Computed values

## Y2RhSi2 (space group P4/mbm)
PET-OMAD-S (machine-learned potential) results
remark: without LO-TO splitting
highest zone-center phonon frequency: 387 cm-1

## ordered TiSnTe1.5S0.5Se2 (space group P1), +1.2% shear deformation between [010] and [001]
r2SCAN results
remark: without LO-TO splitting
highest zone-center phonon frequency: 404 cm-1

## CuIrSiS4 (space group Imma)
PBEsol results
remark: without LO-TO splitting
highest zone-center phonon frequency: 472 cm-1

## LaAu2AgZn2 (space group P-3m1)
PBEsol results
remark: without LO-TO splitting
highest zone-center phonon frequency: 172 cm-1

## GeS2 (space group P3121), under biaxial strain of +1.5% in the (0001) plane, other dimensions fixed
CHGNet 0.3.0 (machine-learned potential) results
remark: without LO-TO splitting
highest zone-center phonon frequency: 326 cm-1

## ordered In0.4Al0.6N (space group R-3m), at 2.5 GPa
r2SCAN results
remark: without LO-TO splitting
highest zone-center phonon frequency: 756 cm-1

## In5P3AsSb (space group Cm), +2.25% biaxial strain in the (001) plane
PET-MAD-S 1.6 (machine-learned potential) results
remark: without LO-TO splitting
highest zone-center phonon frequency: 312 cm-1

## SiCl4 (space group I-42m)
LDA results
remark: without LO-TO splitting
highest zone-center phonon frequency: 592 cm-1

## PbCrF6 (space group R-3)
r2SCAN results
remark: without LO-TO splitting
highest zone-center phonon frequency: 605 cm-1

## ordered Rb0.5Na0.5IO3 (space group Pm)
r2SCAN results
remark: without LO-TO splitting
highest zone-center phonon frequency: 804 cm-1

## PdAgO2 (space group Pmmm), +1% biaxial strain in the (001) plane
HSE06 results
remark: without LO-TO splitting
highest zone-center phonon frequency: 562 cm-1

## 3R-MoS2 (space group R3m), +3.6% shear strain between [1-100] and [0001]
LDA results
remark: without LO-TO splitting
highest zone-center phonon frequency: 470 cm-1
observed: unstrained MoS2 (P63/mmc): highest zone-centre phonon 470 cm⁻¹ (300 K, infrared reflectivity)

## ordered Cd0.25Zn0.75S0.75Te0.25 (space group P3m1)
HSE06 results
remark: without LO-TO splitting
highest zone-center phonon frequency: 332 cm-1

## CdB2O4 (space group Cccm), -1.6% [100] uniaxial strain
r2SCAN results
remark: without LO-TO splitting
highest zone-center phonon frequency: 1271 cm-1

## CsLi2RhCl6 (space group R-3), at 6 GPa
SevenNet-0 (machine-learned potential) results
remark: without LO-TO splitting
highest zone-center phonon frequency: 354 cm-1

## CoWF6 (space group R-3), constrained to the MnWF6 lattice
PET-OMat-S (machine-learned potential) results
remark: without LO-TO splitting
highest zone-center phonon frequency: 609 cm-1

## In4GaAsBi4 (space group Imm2)
PBEsol results
remark: without LO-TO splitting
highest zone-center phonon frequency: 184 cm-1

## YCuIn5 (space group P4/mmm)
HSEsol results
remark: without LO-TO splitting
highest zone-center phonon frequency: 178 cm-1

## CuZr2 (space group C2/m), at 7.5 GPa
r2SCAN results
remark: without LO-TO splitting
highest zone-center phonon frequency: 260 cm-1

## LaPt3Cu2 (space group P6/mmm)
MACE-MPA-0 (machine-learned potential) results
remark: without LO-TO splitting
highest zone-center phonon frequency: 239 cm-1

## ordered In0.5GaAl0.5O3 (space group R-3)
MACE-MPA-0 (machine-learned potential) results
remark: without LO-TO splitting
highest zone-center phonon frequency: 659 cm-1

## NaAgF2 (space group P63/mmc)
PBEsol results
remark: without LO-TO splitting
highest zone-center phonon frequency: 388 cm-1

## MoSe2 (space group P63mc)
rVV10 results
remark: without LO-TO splitting
highest zone-center phonon frequency: 280 cm-1
observed: MoSe2 (monolayer, P63/mmc): highest zone-centre phonon 355.1 cm⁻¹ (monolayer, 4 K, near-resonant Raman)

## ordered Cd0.25Hg0.75S0.75Se0.25 (space group R3m)
PET-OMAD-S (machine-learned potential) results
remark: without LO-TO splitting
highest zone-center phonon frequency: 279 cm-1